DFT results

With r2SCAN+rVV10, we obtain for Mn2IrCu [C2/m] a magnetic moment of 0.00 μB/atom. With r2SCAN+rVV10, we obtain for BiNbC₂ [P3m1] a density of states within about 0.2 eV of the Fermi level of 0.405 states/eV per atom. Calculations on α-GeTe [R3m] (-1.6% biaxial strain in the (0001) plane) with HSE06@PBE yield a calculated smallest direct gap of 0.703 eV. Calculations on ordered Hf₀.₂₅Ti₀.₇₅Si [Pm] (under biaxial strain of -1% in the (001) plane) with GGA-PBEsol yield a volume of 14.9 Å³/atom. Calculations on MoSeTe [R3m] with B3LYP yield a calculated smallest direct gap of 2.263 eV. Experiment gives CdSe (P63mc) a volume of 28.05 Å³/atom (diffraction). With PET-MAD-S 1.6+D3(BJ) (machine-learned potential), we obtain for hexagonal CdSe a volume of 28.3 Å³/atom. With PET-OMat-S (machine-learned potential), we obtain for dhcp Al (under biaxial strain of +3% in the (0001) plane) (remark: without LO-TO splitting) a highest zone-center phonon of 309 cm-1. Calculations on Ge₂BiSbTe₅ [Cm] with GGA-PBEsol yield a formation energy of -0.08 eV/atom. Calculations on CaPbF₄ [P4/nmm] with r2SCAN+D3(BJ) yield a density of 5.921 g/cm³, a mean distance to the nearest neighbour of 2.277 Å, a lattice constant a of 4.370 Å, a lattice constant c of 9.497 Å and a mean distance from the Ca site to its 4 nearest neighbours of 2.357 Å. As measured, Co2MnGa (Fm-3m) has an ordered moment of 3 μB (L21, for Mn). With AM05, we obtain for L21 Co₂MnGa a density of states within about 0.2 eV of the Fermi level of 0.618 states/eV per atom, a mean Fermi velocity of 1.872 10⁵ m/s, a spin polarisation near the Fermi level of 68.52 % and a largest spin moment on one atom of 2.643 μB. With LAK, we obtain for SnSi4C5 [R3m] (+2.25% shear strain between [1-100] and [0001]) a hole mass (harmonic mean over directions) of 0.627 m_e. With revTPSS, we obtain for PtNi3GeSi3 [Pm] (+2% uniaxial strain along [100]) a density of states within about 0.2 eV of the Fermi level of 0.301 states/eV per atom.